When triclinic C₁₆H₁₁IO (P1, no. 1) (at 1 GPa) is calculated with PET-OMAD-S+D3(BJ) (machine-learned potential), the volume is 9 Å³/atom. When hexagonal palladium silicide (Pd₂Si) (P6₃/mmc, no. 194) is calculated with r²SCAN, the volume is 14 Å³/atom. Measurements on Pd2Si (P-62m) find a volume of 13.94 Å³/atom (diffraction). We ran DFT-LDA on α-molybdenum diboride (+1% uniaxial strain along [1-100]) and found that its volume is 8 Å³/atom. As measured, unstrained MoB2 (P6/mmm) has a volume of 8.14 Å³/atom (diffraction). When tetragonal N1 Nb1 O2 Pb1 (P4/mmm, no. 123) (at 6 GPa) is calculated with r²SCAN, the volume is 13 Å³/atom. We ran r²SCAN on TaAu5 (P4/mmm) (+1.5% uniaxial strain along [100]) and found that its volume is 18 Å³/atom. When orthorhombic Hf1 O8 Si1 Sn2 (Pmmm, no. 47) is calculated with r²SCAN, the volume is 11 Å³/atom. When tetragonal Pd2 Ti1 (I4/mmm, no. 139) (at 15 GPa) is calculated with OFR2, the volume is 14 Å³/atom. We ran HISS on orthorhombic Bi2 Ni8 P1 (Immm, no. 71) and found that its volume is 13 Å³/atom. We ran TM on BaLa2Ir (R-3m) (-1% biaxial strain in the (0001) plane) and found that its volume is 39 Å³/atom. We ran vdW-DF2 on tetragonal Ge1 Hf1 Os4 Zn2 (P4/mmm, no. 123) and found that its volume is 16 Å³/atom. We ran r²SCAN on Ag3NO3Se (R3c) (+1% uniaxial strain along [1-100]) and found that its volume is 15 Å³/atom. When BiAsTe3 (C2/m) is calculated with PET-OMAD-S+D3(BJ) (machine-learned potential), the volume is 29 Å³/atom. When fcc palladium is calculated with r²SCAN, the volume is 15 Å³/atom. Experimentally, Pd (Fm-3m) has a volume of 14.71 Å³/atom (diffraction). We ran r²SCAN on orthorhombic ordered PbS₀.₂₅Se₀.₂₅Te₀.₅ (Fmmm, no. 69) and found that its volume is 31 Å³/atom. When hexagonal Co3 Mo1 (P6̄m2, no. 187) is calculated with rVV10, the volume is 12 Å³/atom. In experiments on Co3 Mo1 (P63/mmc), the volume is 11.69 Å³/atom (diffraction). When orthorhombic Ag1 Al5 Ni2 (Imm2, no. 44) is calculated with r²SCAN, the volume is 14 Å³/atom. When orthorhombic C₅H₁₂Cl₂N₂Pd (P2₁2₁2₁, no. 19) (at 1.5 GPa) is calculated with r2SCAN+rVV10, the volume is 9 Å³/atom. When C5H12Cl2N2Pd (P212121) at ambient pressure is measured, the volume is 10.13 Å³/atom (150 K, diffraction). We ran GGA-PBEsol on MnCr3Ga4 (P4/mmm) and found that its volume is 13 Å³/atom. When cubic Au3 Mn1 Na1 Te4 (P4̄3m, no. 215) is calculated with rMS-RPBEl, the volume is 30 Å³/atom. We ran HSE06+D3 on C7H7IN2Te (P-1) (at 2 GPa) and found that its volume is 12 Å³/atom. When tetragonal Al2 Ga5 Sb7 (I4̄m2, no. 119) (+2.4% uniaxial strain along [001]) is calculated with r²SCAN, the volume is 29 Å³/atom. We ran HSE on orthorhombic Mg2 Pb3 S3 Se2 (Imm2, no. 44) (at 6 GPa) and found that its volume is 22 Å³/atom. We ran GGA-PBEsol on orthorhombic dimanganese boride (Mn₂B) (Fddd, no. 70) (-1.5% biaxial strain in the (100) plane) and found that its volume is 8 Å³/atom. Experiment gives unstrained Mn2B (I4/mcm) a volume of 9.29 Å³/atom (diffraction). When Ga3Ge2 (R-3m) is calculated with MACE-MPA-0 (machine-learned potential) (remark: doubtful: it relaxed to a cell whose proportions differ from the given one's by over 8%), the volume is 20 Å³/atom.